Calculated properties

* ZnO (P3m1): PBE0 computed smallest direct gap 3.094 eV; vs observed: ZnO (wurtzite, P63mc): band gap = 3.2 eV
* C (Fd-3m), uniaxial strain ∥ [111]: +1.2%: r2SCAN+D4 computed smallest direct gap 5.610 eV; vs observed: unstrained C (Fd-3m): smallest direct gap = 7.3 eV (ultraviolet reflectance with Kramers-Kronig analysis)